Computed values

formula	space group	case	functional	remark	calculated energy band gap [eV]	measured
tetragonal LaCdGa2Al4	P4/mmm	-	HSE06	-	0.00	-
orthorhombic Ni5Ge	Cmme	(110) facet, t_film = 8.1 Å	PBEsol	-	0.00	-
Ag7Cu	P4/mmm	(110) surface, 10.1 Å film	HSE06	-	0.00	-
orthorhombic Cs2CaCl2IBr	Cmcm	-	TASK	-	6.20	-
AgCu2GaS4	Pmn21	(110) surface, 9.7 Å film	HSE06	-	0.00	-
MoReS3Se	P2/m	sheet, 3 layers	HSE06+D3(BJ)	-	0.00	-
orthorhombic Cr3Ir	Immm	-	PBEsol+DMFT	-	0.00	Cr3Ir (Pm-3n): band gap 0 eV (a metal, no gap)
triclinic Sb3SeS2	P1	-	HSE06+D3(BJ)	-	0.00	-
rhombohedral Nb2W2O11	R-3m	two-dimensional (2D) nanosheet, 2-layer slab	r²SCAN+D3(BJ)	-	2.81	-
rhombohedral SiP	R-3m	two-dimensional (2D) nanosheet, 1L	mTASK	-	2.65	bulk SiP (Cmc21): band gap 1.71 eV
cubic Sc6Sn2O	Fm-3m	(111) facet, t_film = 20.5 Å	HSE06	-	0.00	-
monoclinic La5YAs6	C2/m	(010) facet, t_film = 19.3 Å	HSE06	-	0.00	-
orthorhombic VPd6Cu5	Cmmm	(010) facet, t_film = 5.8 Å	optPBE-vdW	-	0.00	-
monoclinic Zr4TeS7	Cm	-	r2SCAN	doubtful: the gap is so narrow that the bands may be crossed or inverted	0.08	-
LiYbO2	-	(001) film, about 7 Å thick	WC	-	0.00	-
orthorhombic Au6Cu5	Immm	(001) facet, t_film = 11.8 Å	HSEsol	-	0.00	-
BaSiGe	P213	-	sX-LDA	-	0.15	-
YRhZn	-	film, in (10-10) orientation,, ~12 Å thick, indexed on the ordered crystal's axes, outermost Rh replaced by Co	HSE06	-	0.00	-
Ta2SnO6	C2/m	(110) surface, 7.1 Å film	HSE06	doubtful: the cells may differ in a second way, such as a distortion that only some of them made, so their differences needn't come from the stated change	3.87	-
tetragonal KTlCl4	I41/a	-	TPSS	-	2.76	-
layered perovskite Sr2RuO4	I4/mmm	(100) surface, 7.7 Å film	HISS+SOC	doubtful	0.97	-
TaSnSe2	P63/mmc	(11-20) surface, 6.8 Å film	HSE06	-	0.00	-
tetragonal Ti4WCo3	P4/mmm	(110) facet, t_film = 10.7 Å	HSE06	-	0.00	-
HfTiSe2Te2	Cm	sheet, 3 layers	r²SCAN+D3(BJ)	-	0.00	-